Simulation summary

monoclinic Sb2AsS2 (space group C2/m) by optB86b-vdW → volume per atom 24.3 Å3/atom [expt.: volume 24.04 Å³/atom (diffraction)]
PdSnS (space group R3) by DFT-HSE06 → volume per atom 19.3 Å3/atom
trigonal KYbPo2 (space group P-3m1) by r2SCAN+rVV10 → volume per atom 37.2 Å3/atom
monoclinic InGa2AsP2 (space group Cm) by r2SCAN+rVV10 → volume per atom 22.6 Å3/atom
cubic Li3Rh (space group Fm-3m) by DFT-r2SCAN → volume per atom 13.4 Å3/atom
cubic Ti2NbAl (space group Fm-3m) by DFT-r2SCAN → volume per atom 16.7 Å3/atom
NaSbS2 (space group Fdd2) by r2SCAN+rVV10 → volume per atom 23.2 Å3/atom [expt.: NaSbS2 (P-1): volume 23.95 Å³/atom (diffraction)]
tetragonal YPd7As2 (space group I4/mmm) by DFT-r2SCAN → volume per atom 16.9 Å3/atom
rhombohedral SrPoO3 (space group R3c) by DFT-HSE06 → volume per atom 17.3 Å3/atom
monoclinic LaBeB3O7 (space group Pc) by DFT-PBEsol → volume per atom 8.4 Å3/atom
Nb2SeS3 (space group P-3m1) by DFT-r2SCAN → volume per atom 21.1 Å3/atom
tetragonal Ho2RhCu2 (space group P4/mbm) by DFT-r2SCAN → volume per atom 18.5 Å3/atom